Computed values

- Ta2O5 [Cmmm], +1.6% (010) biaxial strain: WC calculated min. direct gap 2.340 eV; vs experiment: unstrained Ta2O5 (Amm2): band gap = 4.0 eV (powder, diffuse reflectance)
- Rb3BAs2 [C2/c], at 4.5 GPa: PBEsol0 (remark: without LO-TO splitting) top zone-centre optical mode 1062 1/cm
- GaS [R-3m]: r2SCAN+D3(BJ) lattice constant a 3.586 Å, c-axis lattice parameter 23.17 Å, ρ 3.930 g/cc, mean nearest-neighbour distance 2.329 Å, shortest distance between gallium and a neighbouring atom 2.329 Å; vs experiment: a = 3.605, c = 23.45 Å (3-layer polytype, powder X-ray diffraction); GaS (P63/mmc): density = 3.864 g/cm³
- ZnAuLa2Si2 [P-6m2]: DFT-PBEsol average DOS within approximately ±0.2 eV of the Fermi level 0.898 states/eV per atom, shear modulus (VRH average) 45.22 GPa, Hill-averaged Young's modulus 116.0 GPa, elastic tensor component C11 167.7 GPa, elastic tensor component C12 63.21 GPa, elastic tensor component C13 64.03 GPa